PBEsol predicts that wurtzite SeZn (P63mc, #186) has a theoretical bandgap of 1.07 eV. Experimentally, it has a band gap of 2.83 eV (wurtzite, 300 K).
r2SCAN gives Sn3Sb4 (P63/m) (at 3 GPa) a theoretical bandgap of 0.00 eV.
LDA gives MoSeTe (P3m1, #156) (+0.75% biaxial strain in the (0001) plane) (remark: doubtful: the gap is so narrow that the bands may be crossed or inverted) a theoretical bandgap of 0.12 eV.
GLLB-SC gives Al2As2GaP (P3m1, #156) (at 1.5 GPa) a theoretical bandgap of 2.25 eV.
PW91 gives AgSbS2 (Pmmm) (+2.4% biaxial strain in the (001) plane) a theoretical bandgap of 0.00 eV. In experiments on unstrained AgSbS2 (phase not stated), the band gap is 1.73 eV.
HSE06@PBE gives Ge3Si2Sn (Cc, #9) a theoretical bandgap of 0.94 eV.
PBE predicts that HfTi2VO8 (Pmmm) has a theoretical bandgap of 0.00 eV.
PBE0@PBE gives rock salt PbTe (Fm-3m, #225) (+2.4% uniaxial strain along [001], other dimensions held) a theoretical bandgap of 1.61 eV. Measurements on unstrained PbTe (NaCl type, Fm-3m) find a band gap of 0.29 eV (at L).
HSE06@PBE predicts that ordered In0.375Ga0.5Al0.125Se (P3m1, #156) has a theoretical bandgap of 1.30 eV.
r2SCAN predicts that Th2GaH4 (I4/mcm) has a theoretical bandgap of 0.00 eV.
HSE06@PBE gives ordered In0.5Al0.5P0.5As0.5 (Pmm2, #25) a theoretical bandgap of 1.56 eV.
LDA predicts that Br6K2Se (Fm-3m, #225) has a theoretical bandgap of 1.46 eV.
rev-vdW-DF2 predicts that Se2Te2WZr (P3m1, #156) has a theoretical bandgap of 0.00 eV.
TPSS predicts that PtS2SnTe2 (P2/m, #10) (-1.5% biaxial strain in the (001) plane) has a theoretical bandgap of 0.00 eV.
TASK gives ordered ZnS0.5Se0.5 (P3m1, #156) a theoretical bandgap of 2.99 eV.
GW (G0W0@PBE) gives ordered K0.5Na0.5AlTe2 (I422, #97) (+3% uniaxial strain along [001]) a theoretical bandgap of 2.41 eV.
AM05 predicts that Pd2GeSi (P4/mmm) has a theoretical bandgap of 0.00 eV.
revPBE gives CuBi (R-3m) a theoretical bandgap of 0.00 eV. In experiments on CuBi (phase not stated), the band gap is 0 eV (a metal, no gap).
r2SCAN gives ordered Zr0.5Ti0.5O2 (Pmn21, #31) (+2% biaxial strain in the (001) plane) a theoretical bandgap of 3.71 eV. Measurements on unstrained Zr0.5Ti0.5O2 (alloy, Pbcn) find a band gap of 3.65 eV (diffuse reflectance at room temperature).
GW (G0W0@PBE) predicts that wurtzite GaN (P63mc, #186) has a theoretical bandgap of 2.62 eV. Experiment gives it a band gap of 3.5 eV (bulk).
LDA predicts that Al10ReTa (P312, #149) has a theoretical bandgap of 0.00 eV.
revTPSS gives Ca2ClF3 (R3m, #160) (at 6 GPa) a theoretical bandgap of 6.68 eV.
rev-vdW-DF2 predicts that ordered CuAl0.5Ga0.5O2 (P-3m1, #164) has a theoretical bandgap of 1.20 eV. Experimentally, CuAl0.5Ga0.5O2 (alloy, R-3m) has a band gap of 2.84 eV (optical absorption).
PBE+SOC gives BaO3Re (Pm-3m, #221) a theoretical bandgap of 0.00 eV.
LDA gives AgCoCu2 (C2/m, #12) (+2% biaxial strain in the (001) plane) a theoretical bandgap of 0.00 eV.
HSE06@PBE gives Ge2NOP (Cc, #9) (+3.6% biaxial strain in the (001) plane, other dimensions held) a theoretical bandgap of 2.96 eV.
LDA predicts that cubic CsPbF3 (Pm-3m) has a theoretical bandgap of 2.77 eV.
PBE gives MgPbSSe (R3m, #160) (-2.4% biaxial strain in the (11-20) plane, other dimensions held) a theoretical bandgap of 0.67 eV.
PBEsol predicts that HfO6Zr2 (I4/mmm, #139) (at 3 GPa) has a theoretical bandgap of 3.41 eV.
vdW-DF2 gives Al2MgO6Sn (P-3m1, #164) (-1% biaxial strain in the (0001) plane) a theoretical bandgap of 0.00 eV.
PBEsol predicts that InPrPt4 (F-43m, #216) (+1.5% biaxial strain in the (001) plane, other dimensions held) has a theoretical bandgap of 0.00 eV.
HSE06+D3(BJ) predicts that a 2D form of ordered Sn0.5Ge0.5Bi2Se4 has a theoretical bandgap of 0.25 eV.